Ga2NSb (P3m1) by PBE (remark: doubtful) → lattice parameter c 34.40 angstrom
ordered Ga0.6Al0.4N (No. 119), +1% uniaxial strain along [100] by PBE → lattice parameter c 22.28 angstrom, ρ_calc 4.863 g/cm³, mean distance to the closest neighbouring atom 1.940 angstrom, smallest first-neighbour distance of aluminum 1.912 angstrom, longest center-to-vertex distance in the Al coordination polyhedron 1.925 angstrom, mean strain normal to the load axis -0.266 %
ordered Mg0.25Zn0.75O (No. 121), +0.75% biaxial strain in the (100) plane by PBE → lattice parameter c 9.309 angstrom, ρ_calc 4.771 g/cm³, mean distance to the closest neighbouring atom 1.995 angstrom, smallest first-neighbour distance of oxygen 1.986 angstrom, longest center-to-vertex distance in the O coordination polyhedron 2.010 angstrom, out-of-plane strain normal to (100) -1.121 %
In2AsSb (R-3m), +2% biaxial strain in the (10-10) plane by PBE → lattice parameter c 21.97 angstrom, ρ_calc 6.583 g/cm³, mean distance to the closest neighbouring atom 2.926 angstrom, smallest first-neighbour distance of indium 2.860 angstrom, longest center-to-vertex distance in the In coordination polyhedron 3.135 angstrom, out-of-plane strain normal to (10-10) -2.164 %
Li6NBr3 (No. 87), -4.5% uniaxial strain along [100] by PBE → lattice parameter c 9.054 angstrom, ρ_calc 2.794 g/cm³, mean distance to the closest neighbouring atom 2.147 angstrom, smallest first-neighbour distance of lithium 1.908 angstrom, longest center-to-vertex distance in the Li coordination polyhedron 1.923 angstrom, mean strain normal to the load axis 1.046 %
HfTaC2 (R-3m), +1.6% uniaxial strain along [1-100] by PBE → lattice parameter c 15.76 angstrom, ρ_calc 13.36 g/cm³, mean distance to the closest neighbouring atom 2.265 angstrom, smallest first-neighbour distance of hafnium 2.307 angstrom, longest center-to-vertex distance in the Hf coordination polyhedron 2.323 angstrom, mean strain normal to the load axis -0.338 % [experiment: unstrained Ta0.5Hf0.5C (alloy, rock salt, Fm-3m): density 13.6 g/cm³ (X-ray diffraction)]
ScInAlN3 (P3m1), -2.25% biaxial strain in the (10-10) plane by LDA → lattice parameter c 7.383 angstrom, ρ_calc 6.232 g/cm³, mean distance to the closest neighbouring atom 2.114 angstrom, smallest first-neighbour distance of indium 2.220 angstrom, longest center-to-vertex distance in the In coordination polyhedron 2.292 angstrom, out-of-plane strain normal to (10-10) 1.553 %
Mo3ReS8 (P-6m2), -1% uniaxial strain along [11-20] by PBE+D3(BJ) → lattice parameter c 24.03 angstrom, ρ_calc 5.950 g/cm³, mean distance to the closest neighbouring atom 2.395 angstrom, smallest first-neighbour distance of sulfur 2.393 angstrom, longest center-to-vertex distance in the S coordination polyhedron 2.402 angstrom, mean strain normal to the load axis 0.174 %
Si2CGe (No. 156), -2% biaxial strain in the (10-10) plane by PBE → lattice parameter c 5.860 angstrom, ρ_calc 3.842 g/cm³, mean distance to the closest neighbouring atom 2.031 angstrom, smallest first-neighbour distance of silicon 1.902 angstrom, longest center-to-vertex distance in the Si coordination polyhedron 2.092 angstrom, out-of-plane strain normal to (10-10) 1.846 %
Fe2Mo (P63/mmc), -1% uniaxial strain along [11-20] by PBE (remark: doubtful) → lattice parameter c 7.811 angstrom, ρ_calc 9.426 g/cm³, mean distance to the closest neighbouring atom 2.432 angstrom, smallest first-neighbour distance of molybdenum 2.707 angstrom, longest center-to-vertex distance in the Mo coordination polyhedron 2.911 angstrom, mean strain normal to the load axis 0.277 % [experiment: unstrained Fe2Mo (P63/mmc): a = 4.745, c = 7.734 Å (powder)]
PbSrTi2O6 (P4mm), +1.5% uniaxial strain along [110] by PBE (remark: doubtful) → lattice parameter c 8.069 angstrom
w-boron nitride, +1.6% biaxial strain in the (10-10) plane by PBEsol → lattice parameter c 4.273 angstrom, ρ_calc 3.403 g/cm³, mean distance to the closest neighbouring atom 1.561 angstrom, smallest first-neighbour distance of boron 1.561 angstrom, longest center-to-vertex distance in the B coordination polyhedron 1.601 angstrom, out-of-plane strain normal to (10-10) -0.330 % [experiment: unstrained BN (wurtzite (B4), P63mc): a = 2.55, c = 4.215 Å (X-ray powder diffraction); unstrained BN (wurtzite, P63mc): density 3.49 g/cm³ (calculated from X-ray data)]
Li4C2N3F3 (No. 189) by PBE+D3(BJ) (remark: doubtful) → lattice parameter c 5.960 angstrom
ordered Mg0.5Zn0.5O (No. 166), +1.5% uniaxial strain along [11-20] by r2SCAN → lattice parameter c 29.25 angstrom, ρ_calc 5.273 g/cm³, mean distance to the closest neighbouring atom 2.099 angstrom, smallest first-neighbour distance of oxygen 2.089 angstrom, longest center-to-vertex distance in the O coordination polyhedron 2.155 angstrom, mean strain normal to the load axis -0.368 %
AgCu2Au (No. 156), -1.2% biaxial strain in the (10-10) plane by PBEsol → lattice parameter c 8.622 angstrom, ρ_calc 12.63 g/cm³, mean distance to the closest neighbouring atom 2.563 angstrom, smallest first-neighbour distance of silver 2.662 angstrom, longest center-to-vertex distance in the Ag coordination polyhedron 2.915 angstrom
YZnGaO4 (No. 160), +0.8% biaxial strain in the (10-10) plane by PBEsol → lattice parameter c 25.23 angstrom, ρ_calc 5.543 g/cm³, mean distance to the closest neighbouring atom 1.988 angstrom, smallest first-neighbour distance of zinc 1.969 angstrom, longest center-to-vertex distance in the Zn coordination polyhedron 2.043 angstrom, out-of-plane strain normal to (10-10) -0.821 %
LiPt (No. 187) by PBEsol (remark: doubtful) → lattice parameter c 4.215 angstrom [experiment: a = 2.728, c = 4.226 Å (diffraction)]
alpha-vanadium pentoxide (No. 59) by PBE+D3(BJ) (remark: doubtful) → lattice parameter c 4.357 angstrom [experiment: a = 11.51, c = 4.37 Å (single crystal, on the paper's own axes)]
rhombohedral potassium hexafluoroarsenate, -1.5% uniaxial strain along [11-20] by PBE → lattice parameter c 7.416 angstrom, ρ_calc 3.080 g/cm³, mean distance to the closest neighbouring atom 1.918 angstrom, smallest first-neighbour distance of fluorine 1.775 angstrom, longest center-to-vertex distance in the F coordination polyhedron 1.776 angstrom, mean strain normal to the load axis 0.608 % [experiment: unstrained KAsF6 (R-3): c = 7.32 Å (single crystal, single-crystal XRD)]
TaNbRu6 (P4/mmm), -1.5% uniaxial strain along [100] by r2SCAN → lattice parameter c 7.777 angstrom, ρ_calc 12.59 g/cm³, mean distance to the closest neighbouring atom 2.727 angstrom, smallest first-neighbour distance of ruthenium 2.726 angstrom, longest center-to-vertex distance in the Ru coordination polyhedron 2.755 angstrom, mean strain normal to the load axis 0.588 %
MgCd2S3 (No. 186), +1% biaxial strain in the (10-10) plane by r2SCAN → lattice parameter c 20.24 angstrom, ρ_calc 3.866 g/cm³, mean distance to the closest neighbouring atom 2.503 angstrom, smallest first-neighbour distance of sulfur 2.459 angstrom, longest center-to-vertex distance in the S coordination polyhedron 2.562 angstrom, out-of-plane strain normal to (10-10) -1.103 %
Pb2ZnN2 (No. 139), at 5 GPa by PBEsol (remark: doubtful) → lattice parameter c 11.79 angstrom, smallest first-neighbour distance of lead 2.296 angstrom, longest center-to-vertex distance in the Pb coordination polyhedron 2.296 angstrom
ordered Sn0.25Si0.25Ge0.5 (No. 160), +2% biaxial strain in the (10-10) plane by PBEsol → lattice parameter c 20.67 angstrom, ρ_calc 4.753 g/cm³, mean distance to the closest neighbouring atom 2.482 angstrom, smallest first-neighbour distance of germanium 2.425 angstrom, longest center-to-vertex distance in the Ge coordination polyhedron 2.686 angstrom, out-of-plane strain normal to (10-10) -1.286 %
ordered Cu2Sb0.5As0.5 (No. 99), -2% uniaxial strain along [100] by PBEsol → lattice parameter c 5.987 angstrom, ρ_calc 8.485 g/cm³, mean distance to the closest neighbouring atom 2.508 angstrom, smallest first-neighbour distance of arsenic 2.532 angstrom, longest center-to-vertex distance in the As coordination polyhedron 2.717 angstrom, mean strain normal to the load axis 0.622 %